Calculations on CCaFe (space group No. 129) with r2SCAN yield a volume of 16.0 Å³/atom. Calculations on F6NaRh (space group No. 148) (-2.4% biaxial strain in the (0001) plane) with SevenNet-0 (machine-learned potential) (remark: doubtful: it relaxed to a cell whose proportions differ from the given one's by over 8%) yield a lowest optical phonon at the zone centre (negative if imaginary) of 44.11 cm⁻¹. Calculations on MgRuSc2 (space group No. 123) (at 1.5 GPa) with r2SCAN yield a density of states within about 0.2 eV of the Fermi level of 0.483 states/eV per atom and a mean Fermi velocity of 3.659 10⁵ m/s. Calculations on LaNbSi3 (space group No. 194) with PET-OMAD-S (machine-learned potential) yield a bulk modulus of 119 GPa. With PBEsol, we obtain for WHfNbO6 (space group P1) a lowest optical phonon at the zone centre (negative if imaginary) of 41.79 cm⁻¹. Calculations on ordered PdGe0.5Si0.5 (space group No. 225) with PBEsol (remark: without LO-TO splitting) yield a highest zone-center phonon frequency of 181 cm-1. Calculations on InMgSc2 (space group No. 47) with r2SCAN (remark: doubtful) yield a mean Fermi velocity of 2.492 10⁵ m/s. Calculations on Fe2Zn3 (space group No. 164) with r2SCAN yield a net magnetic moment of 0.98 μB/atom. Calculations on AuS2Y (space group No. 166) with HSE06 yield a calculated smallest direct gap of 3.615 eV. Calculations on Cu3Au-type Ir3Ta with LDA yield a density of states within about 0.2 eV of the Fermi level of 0.356 states/eV per atom and a mean Fermi velocity of 6.294 10⁵ m/s. Calculations on rhombohedral KNbO3 (+2% biaxial strain in the (0001) plane, other dimensions held) with LAK yield a calculated smallest direct gap of 3.871 eV. Calculations on AgSnSrZn2 (space group No. 44) with PBEsol yield a density of states within about 0.2 eV of the Fermi level of 0.453 states/eV per atom, a shear modulus (Hill average) of 23.81 GPa, a Young's modulus (Hill average) of 62.88 GPa, a Drude plasma energy (mean over directions) of 5.703 eV, a resistivity times mean free path, ρλ (mean over directions) of 12.32 10⁻¹⁶ Ω m² and a Poisson's ratio (Hill average) of 0.321. Calculations on LiN3 (space group No. 166) with PET-OMat-S (machine-learned potential) (remark: doubtful: the cell is unstable against strain in DFT) yield a bulk modulus of 33 GPa. In the lab, LiN3 (C2/m) shows a bulk modulus of 19.1 GPa (equation of state). Calculations on EuIrGe2 (space group R-3m) with PBEsol yield a volume of 19.1 Å³/atom. Calculations on rhombohedral perovskite GaLaO3 (+3.6% biaxial strain in the (0001) plane) with AM05 yield a lowest optical phonon at the zone centre (negative if imaginary) of 63.57 cm⁻¹, a mean electronic relative permittivity of 5.151, a long-wavelength refractive index (mean over directions) of 2.269 and a birefringence (extraordinary less ordinary index) of -0.085. Calculations on BaHfP2O8 (space group P-3m1) (+1.5% biaxial strain in the (0001) plane, other dimensions held) with HSE06+BSE yield a binding energy of the lowest direct exciton of 1.050 eV and a refractive index at 589 nm with excitons of 1.786. Calculations on AuS2Cl (space group C2221) with r2SCAN+D3(BJ) (remark: without LO-TO splitting) yield a highest zone-center phonon frequency of 649 cm-1. Calculations on GeNaP (space group No. 186) with r2SCAN yield a hole mass (harmonic mean over directions) of 0.437 m_e. Calculations on Sc3HfSn2N2 (space group P3m1) with BEEF-vdW yield a density of states within about 0.2 eV of the Fermi level of 0.381 states/eV per atom. With r2SCAN, we obtain for FeMgPt2 (space group No. 123) (+1% biaxial strain in the (001) plane) a density of states within about 0.2 eV of the Fermi level of 0.501 states/eV per atom, a mean Fermi velocity of 4.934 10⁵ m/s, a spin polarisation near the Fermi level of -60.83 %, a largest spin moment on one atom of 3.425 μB, an energy relative to the unstrained cell of 2.335 meV/atom and a mean in-plane stress, positive in tension of 2.386 GPa. With HSE06, we obtain for LiNa2RbS2 (space group No. 99) a calculated band gap of 3.00 eV. With SCAN, we obtain for B6FeTi2 (space group No. 166) (remark: doubtful: it includes the strain energy of another functional's geometry) a formation energy of -0.67 eV/atom. With r2SCAN, we obtain for Cu3Li (space group No. 221) a lattice constant a of 3.586 Å, a density of 7.117 g/cm³, a mean distance to the nearest neighbour of 2.535 Å, a shortest distance from Cu to its first shell of neighbours of 2.535 Å and a longest distance from Cu to its first shell of neighbours of 2.535 Å. Calculations on TiAu2 (space group I4/mmm) with PBEsol yield a density of states within about 0.2 eV of the Fermi level of 0.617 states/eV per atom, a mean Fermi velocity of 2.037 10⁵ m/s, a spin polarisation near the Fermi level of 30.50 % and a largest spin moment on one atom of 0.240 μB. Calculations on Cu2GeS3 (space group No. 44) (-2.25% uniaxial strain along [010]) with TM yield a density of states within about 0.2 eV of the Fermi level of 0.083 states/eV per atom. Calculations on GeMg2O6Sn (space group No. 146) with HSE06 (remark: doubtful: it includes the strain energy of another functional's geometry) yield an energy of mixing from MgGeO3 and MgSnO3 in the R-3 structure of 12.53 meV/atom. With r2SCAN+rVV10, we obtain for Mo2SeTe7W2 (space group No. 6) a formation energy of -0.24 eV/atom. Calculations on B20 CoSi (space group No. 198) with PBEsol yield a formation energy of -0.74 eV/atom. Experiment gives it a formation enthalpy of -24 kcal/mol (FeSi type). With PBEsol, we obtain for RhRuSi2Sr (space group No. 119) a formation energy of -0.84 eV/atom. Calculations on Pd3Pt5B4 (space group Cm) with WC yield a calculated band gap of 0.00 eV. Calculations on Föppl-structure LiO with PBEsol yield a lowest optical phonon at the zone centre (negative if imaginary) of 129.7 cm⁻¹, a mean electronic relative permittivity of 3.159, a long-wavelength refractive index (mean over directions) of 1.777 and a birefringence (extraordinary less ordinary index) of 0.315. Calculations on NaNb2O6Rb (space group No. 6) (on the lattice of KNaNb2O6) with r2SCAN yield a calculated band gap of 2.43 eV.